PBEsol+D3(BJ) gives zinc-blende AsIn (-1.2% biaxial strain parallel to (111)) a lowest optical phonon frequency at Γ (imaginary shown as negative) of 224.7 cm^-1.
PET-OMat-S (machine-learned potential) gives Ti2HfCN2 (I4/mmm) an isotropic shear modulus μ (Hill approximation) of 167.1 GPa, a VRH Young's modulus of 410.7 GPa, a second-order elastic constant C11 of 457.9 GPa, a second-order elastic constant C12 of 150.2 GPa, a second-order elastic constant C13 of 121.8 GPa and a second-order elastic constant C33 of 575.8 GPa.
RPBE predicts that MoO3 (Pna21) has a calculated minimum direct band gap of 1.425 eV. As measured, MoO3 (orthorhombic alpha-MoO3, Pnma) has a smallest direct gap of 3.2 eV (nanostructure, diffuse reflectance spectroscopy).
PBEsol predicts that Ag2O4PbPd (I-4m2) has a volume per atom of 13 Å³/atom.
PBEsol gives Ga2HgS4 (Aem2) a hole conductivity effective mass (directional harmonic mean) of 0.870 m_e and a configurational energy (I-4 ordering taken as zero) of 23.75 meV atom⁻¹.
HSEsol gives a two-dimensional (2D) nanosheet of InSe a calculated minimum direct band gap of 2.568 eV.
rSCAN predicts that bcc In has a volume per atom of 26 Å³/atom. Experiment gives In (I4/mmm) a volume of 25.49 Å³/atom (diffraction).
PBE+D3(BJ) gives ordered FeS0.75Te0.25 (P4mm) a mean density of states in a window of roughly ±0.2 eV centred on EF of 0.630 states/eV per atom, a degree of spin polarisation around EF of -7.02 % and a maximum local spin moment of 0.165 Bohr magnetons.
HSE06@PBE predicts that GeSnO3 (Pm-3m) has a calculated minimum direct band gap of 3.705 eV.
LDA gives MgN2Sn (P3m1) (constrained to the MgGeN2 lattice) a calculated Eg of 0.4 eV. Experiment gives unstrained MgN2Sn (alloy, Fm-3m) a band gap of 2.3 eV.
PET-MAD-S 1.6 (machine-learned potential) gives CdSSe4Zn4 (Imm2) a volume per atom of 23 Å³/atom.
PET-OMat-S+D3(BJ) (machine-learned potential) gives Mo4Se7Te (Cm) (+2% uniaxial strain along [001]) a volume per atom of 21 Å³/atom.
PET-OMat-S+D3(BJ) (machine-learned potential) predicts that ordered GaSe0.25S0.75 (P3m1) has a lowest optical phonon frequency at Γ (imaginary shown as negative) of 21.85 cm^-1.
PBE predicts that B2 AlCo (at p = 3 GPa) has a volume per atom of 11 Å³/atom.
PBE0 gives HfN4Si2 (Imma) a calculated minimum direct band gap of 2.551 eV.
r2SCAN gives HfO6SnSr2 (P4/mmm) (remark: doubtful: it includes the strain energy of another functional's geometry) a ΔHf of -3.1 eV per atom.
PBE+rVV10L predicts that LuNbO4 (P-4m2) (at p = 16 GPa) (remark: doubtful) has a conduction-band effective mass of 0.58 m_e.
PBE+D3(BJ) predicts that ordered AlSe0.5S0.5 (Cm) (remark: doubtful) has a conduction-band effective mass of 0.46 m_e.
TPSS gives ordered Sc0.5Al0.5N (R-3m) (+2% biaxial strain parallel to (11-20)) a hole conductivity effective mass (directional harmonic mean) of 0.461 m_e.
PBEsol gives NbVC2 (R3m) (on the lattice of NbSiC2) a mean density of states in a window of roughly ±0.2 eV centred on EF of 0.540 states/eV per atom, a Fermi-surface average of vF of 3.345 10⁵ m/s, a Drude plasma energy ħω_p averaged over directions of 4.114 eV, an ωp (basal plane) of 4.240 eV, a c-axis unscreened plasma energy of 3.850 eV and a directionally averaged resistivity–mean free path product of 11.41 10⁻¹⁶ Ω m².
PBE gives CGePbSn (Pmm2) a volume per atom of 24 Å³/atom.
vdW-DF predicts that Cd2SeS (P4/mmm) has a volume per atom of 24 Å³/atom.
SevenNet-0 (machine-learned potential) predicts that C2MoSe2Te (P2/m) (remark: doubtful: it relaxed to a cell whose proportions differ from the given one's by over 8%) has an isotropic shear modulus μ (Hill approximation) of 23.25 GPa and a VRH Young's modulus of 63.08 GPa.
PET-OMat-S (machine-learned potential) predicts that Ruddlesden–Popper Li2Nb2O7Sr (Cmcm) (+1.5% biaxial strain parallel to (001), zero out-of-plane strain) has an energy relative to the unstrained structure of 4.643 meV atom⁻¹ and a mean in-plane stress (negative in compression) of 3.833 GPa.